Simulation summary

crystal & space group & case & functional & remark & result & experimental value \\
\hline
rhombohedral CoAuIn$_4$ & #166 & (11$\bar{2}$0) slab, t$_{film}$ = 4.5 Å & r²SCAN & - & average DOS within approximately ±0.2 eV of the Fermi level 0.660 states/eV per atom & - \\
KNaTaNbO6 & F-43m & - & MACE-MPA-0 (machine-learned potential) & - & volume 13.0 Å3/atom & - \\
Ba2TiMnSb4 & I-4m2 & (100) surface, 4.4 Å film & GGA-PBE & - & electron work function 3.96 eV & - \\
cubic BN & #216 & - & LDA & - & formation energy -1.60 eV/atom & formation enthalpy -266.1 kJ/mol (cubic (c-BN), 298 K) \\
rhombohedral Y$_2$Ni$_2$SiTe & #160 & - & LDA & - & formation energy -0.86 eV/atom & - \\
tetragonal RbTlO & #129 & (1 0 0) slab, t$_{film}$ = 12.7 Å & SevenNet-l3i5+D3(BJ) (machine-learned potential) & - & surface energy per unit area 0.22 J/m² & - \\
orthorhombic Ti$_3$SiO$_8$ & #71 & - & GGA-PBEsol & - & average distance from Si to its 6 nearest neighbors 1.812 angstrom & - \\
monoclinic Ba$_2$LaNbO$_6$ & #12 & - & GGA-PBEsol & - & volume 15.9 Å3/atom & volume 15.61 Å³/atom (300 K, diffraction) \\
hexagonal WN & #187 & (11$\bar{2}$0) slab, t$_{film}$ = 7.1 Å & GGA-PBEsol & - & mean nearest-neighbour (NN) spacing 2.122 angstrom; slab thickness between the outermost nuclei 5.545 angstrom; separation of the closest pair of atoms 2.081 angstrom & - \\
orthorhombic HfTaSi & #38 & - & GGA-PBE & - & volume 17.6 Å3/atom & - \\
monoclinic HfSSe & #11 & - & HSE06@PBE & - & theoretical VBM–CBM gap 1.53 eV & - \\
monoclinic NbAs$_2$ & #12 & (1 0 0) slab, t$_{film}$ = 8.1 Å & MS2 & - & average DOS within approximately ±0.2 eV of the Fermi level 0.438 states/eV per atom & - \\
B2 CoSi & - & Ru$_{Co}$ center, 1/16 substitution & GGA-PBE & doubtful & total spin moment per cell 9.305 μB & - \\
KTlBr2 & P-3m1 & (11-20) surface, 6.8 Å film & GGA-PBEsol & - & mean nearest-neighbour (NN) spacing 3.153 angstrom; slab thickness between the outermost nuclei 4.386 angstrom; separation of the closest pair of atoms 3.124 angstrom & - \\
P & - & Sb substituting for P in a sheet, under +0.8% of biaxial strain in its plane, 3.12% Sb & PBE+D3 & doubtful & EA 4.03 eV & - \\
K5AuPAs & P63mc & neutral Au-on-P antisite, 32-atom cell & LDA & - & theoretical energy gap between occupied and unoccupied states 0.000 eV & - \\
orthorhombic ordered PtGe$_{0.5}$Si$_{0.5}$ & #31 & (1 0 0) slab, t$_{film}$ = 3.6 Å & GGA-PBEsol & - & mean nearest-neighbour (NN) spacing 2.444 angstrom; slab thickness between the outermost nuclei 2.986 angstrom; separation of the closest pair of atoms 2.410 angstrom & - \\
Zr3PtS4Te4 & Pm & neutral Zr vacancy (site 2 of 3), 24-atom cell, from the pure elements & rVV10 & - & formation enthalpy 5.21 eV & - \\
hexagonal MgTe & #181 & (10$\bar{1}$0) slab, t$_{film}$ = 6.5 Å & HSE06@PBE & - & EA 3.09 eV & - \\
cubic Cu$_4$OS & #215 & - & GGA-PBEsol & - & a-axis length 4.530 angstrom; theoretical density 5.399 g/cm^3; mean nearest-neighbour (NN) spacing 1.876 angstrom; average distance from S to its 4 nearest neighbors 2.090 angstrom & - \\
trigonal ScGe$_2$SbTe$_5$ & #156 & Sb$_{Ge}^{0}$ center (site 2 of 2), 36-atom host supercell, chemical potentials taken from the elemental phases & LDA & - & formation enthalpy 0.65 eV & - \\
monoclinic NiPtAs$_4$ & #14 & - & GGA-PBEsol & - & theoretical density 9.171 g/cm^3; mean nearest-neighbour (NN) spacing 2.391 angstrom; a-axis length 5.847 angstrom; lattice constant b 5.852 angstrom; lattice constant c 5.858 angstrom; lattice angle β of the conventional cell 90.01 ° & - \\
triclinic ordered Ga$_{0.5}$Al$_{1.5}$O$_3$ & #1 & Si$_{Al}$ center (site 2 of 3), 1/9 substitution & r²SCAN & - & substitution energy E$_{sub}$ 4.27 eV & - \\
Zr2Ir & I4/mcm & (101) surface, 4.3 Å film & r²SCAN & - & mean nearest-neighbour (NN) spacing 2.593 angstrom; slab thickness between the outermost nuclei 2.670 angstrom; separation of the closest pair of atoms 2.527 angstrom & - \\
B20 MnSi & - & (0 0 1) slab, t$_{film}$ = 4.5 Å & LDA & doubtful: it includes the strain energy of another functional's geometry & surface energy per unit area 2.72 J/m² & - \\
monoclinic HfSnO$_4$ & #14 & (0 1 0) slab, t$_{film}$ = 9.6 Å & GGA-PBEsol & - & ionisation energy 7.86 eV & - \\
monoclinic Sn$_4$GeCSi$_{10}$ & #8 & - & SevenNet-0 (machine-learned potential) & - & bulk modulus B$_0$ 63 GPa & - \\
trigonal Na$_2$SeO$_3$ & #150 & Vac$_{Na}^{0}$ center (site 2 of 3), supercell of 36 atoms & vdW-DF-C09 & - & total spin moment per cell 0.994 μB; maximum local spin moment 0.113 μB & - \\
zinc-blende GaAs & F-43m & (110) surface, 14.3 Å film & r²SCAN & - & surface energy per unit area 0.73 J/m² & surface energy 0.87 J/m² ((110) face, fracture energy, fracture experiments) \\
tetragonal AgGaTe$_2$ & #122 & - & SevenNet-l3i5 (machine-learned potential) & - & stiffness matrix element C44 17.08 GPa; VRH Poisson's ratio 0.349; longitudinal wave velocity of the polycrystalline aggregate 3.125 km s⁻¹; isotropic aggregate V$_S$ 1.505 km s⁻¹; elastic-constant Debye temperature T$_D$ 159.1 K & longitudinal speed of sound 2.99 km/s, Debye temperature 182 K (calorimetric, low-temperature heat capacity) \\
MAX-phase Ti$_2$AlN & - & - & r²SCAN & - & average DOS within approximately ±0.4 eV of the Fermi level 0.433 states/eV per atom & - \\
orthorhombic ZrNiGe$_2$ & #31 & (1 0 0) slab, t$_{film}$ = 3.9 Å & RPBE & doubtful: it includes the strain energy of another functional's geometry & surface energy per unit area 0.91 J/m² & - \\